* CdPbO2 (space group P4/nmm, #129): r²SCAN+rVV10 formation energy per atom -1.15 eV atom⁻¹
* V7PbO12 (space group C2/m): PBE+U calculated band gap on the k-point mesh, which may exceed the true gap (0 if below 0.1 eV) 0.00 eV
* Mo3SnS8 (space group P-6m2, #187), +1% (0001) biaxial strain, out-of-plane dimension fixed: r²SCAN+D3(BJ) total energy per atom referenced to zero strain 2.958 meV/atom, ⟨σ∥⟩ (tension positive) 2.653 GPa
* ZnCTe2 (space group R3m, #160): LDA formation energy per atom 0.78 eV atom⁻¹
* Sr2HfMnO6 (space group P4/mmm, #123): PBEsol (remark: not the ground state) lattice parameter a 3.988 Å, c lattice constant 7.795 Å, mass density 6.758 g/cm³, mean nearest-neighbour (NN) spacing 2.087 Å, shortest Mn–neighbor distance in the first coordination shell 1.834 Å, maximum first-shell bond length around manganese 1.994 Å
* Ni3SiO5 (space group P4/nmm, #129): PBE+U maximum atom-resolved spin moment 1.790 Bohr magnetons
* antiperovskite Ca3NBi: PBEsol (remark: without LO-TO splitting) top zone-centre optical mode 305 1/cm
* CdMgS2 (space group R3m), +1% biaxial strain in the (0001) plane: HSE06@PBE calculated smallest direct gap 2.740 eV
* Cd2HgZnS4 (space group P3m1), -2% uniaxial strain along [11-20]: Stillinger-Weber (force field) total energy per atom referenced to zero strain 2.989 meV/atom, axial stress under uniaxial loading (tensile positive) -2.030 GPa
* TaAlCSi (space group R3m): PET-OMat-S (machine-learned potential) Hill-averaged shear modulus GH 82.97 GPa, Young's modulus (Voigt–Reuss–Hill average) 212.3 GPa, C11 282.9 GPa, C12 110.3 GPa, C13 92.20 GPa, C33 289.5 GPa
* ZrSnS4 (space group Pc, #7): PBEsol calculated smallest direct gap 0.718 eV
* Zn2SeTe (space group P3m1, #156): Stillinger-Weber (force field) average volume per atom 25.6 Å³/atom
* LuNbP2I2 (space group Pm, #6), +4.5% equibiaxial strain in (100): MACE-MPA-0+D3(BJ) (machine-learned potential) total energy per atom referenced to zero strain 29.02 meV/atom, ⟨σ∥⟩ (tension positive) 3.622 GPa
* YbH2 (space group Pnma), +2% uniaxial strain along [100]: MACE-MPA-0 (machine-learned potential) average volume per atom 11.4 Å³/atom [measured: unstrained YbH2 (Pnma): volume = 11.84 Å³/atom (diffraction)]
* HfNb (space group Cm, #8): r2SCAN average volume per atom 20.1 Å³/atom
* anatase-type zirconium oxide, -1% equibiaxial strain in (001): SevenNet-0 (machine-learned potential) average volume per atom 14.8 Å³/atom [measured: unstrained ZrO2 (P21/c): volume = 11.88 Å³/atom (diffraction)]